Simulation summary

triclinic K2FeBr4 in P-1, no. 2; r2SCAN+U; calculated band gap Eg: 2.9 eV
Sm3Ni5Zn in P-3m1; PBE (remark: 4f moments left out); magnetic moment per atom: 0.0 μB/atom
tetragonal K2W2O7 in I4/mmm, no. 139; r2SCAN; calculated minimum direct band gap: 1.69 eV
monoclinic ZnTh2HfP2N8 in C2, no. 5; PBEsol; average volume per atom: 13 Å³ per atom
monoclinic Li2RuO3 in C2/c, no. 15; r2SCAN; calculated band gap Eg: 0.0 eV [lab value: Li2RuO3 (monoclinic dimerized honeycomb (valence bond crystal), P21/m): band gap 0.11 eV (single crystal, 300 K, infrared reflectance with Tauc-Lorentz fit)]
rhombohedral AgMnCl4 in R-3, no. 148; r2SCAN+U; ΔEf: -1.0 eV per atom
orthorhombic SrLaScO4 in Aem2, no. 39, spin polarisation off; PBE; D_calc: 5.31 g/cm3; cohesive energy: 6.48 eV per atom
K2GeSe3 in P-1; G0W0@r2SCAN (with r2SCAN's spin-orbit coupling added); calculated G0W0+SOC direct band gap: 3.53 eV; calculated Eg,dir − Eg (G0W0+SOC): 0.06 eV